DFT results

We ran r²SCAN on trigonal LiLuMg₁₈Se₁₆S₄ (#156) and found that its atomic volume is 20 Å^3/atom.
When rhombohedral ordered Cd₀.₅Zn₀.₅GeO₃ (#146) is calculated with HSE, the atomic volume is 10 Å^3/atom.
We ran r²SCAN+rVV10 on monoclinic ZrMo₂O₈ (#12) and found that its atomic volume is 14 Å^3/atom. In experiments on ZrMo2O8 (C2/c), the volume is 13.00 Å³/atom (diffraction).
We ran HSE on monoclinic Nb₂O₃F₃ (#3) and found that its atomic volume is 16 Å^3/atom.
We ran r²SCAN+rVV10 on rhombohedral Hf₃Sn₅S₁₂ (#166) and found that its atomic volume is 23 Å^3/atom.
We ran r²SCAN on rhombohedral Rb₈AuIn₁₁ (#167) and found that its atomic volume is 42 Å^3/atom.
When tetragonal KCu₄Te₂S (#123) is calculated with GGA-PBEsol, the atomic volume is 20 Å^3/atom.
We ran r²SCAN+rVV10 on orthorhombic LiPo₄Te₃ (#55) (NSP calculation) and found that its atomic volume is 33 Å^3/atom.
When rhombohedral FeMoO₃ (#148) is calculated with r²SCANh, the atomic volume is 11 Å^3/atom.
We ran r²SCAN on triclinic Ga₃P₃N₈ (#2) and found that its atomic volume is 11 Å^3/atom.
We ran r²SCAN on tetragonal SnGe₂O₆ (#136) and found that its atomic volume is 10 Å^3/atom.
We ran r²SCAN on hexagonal LuYO₃ (#194) and found that its atomic volume is 15 Å^3/atom.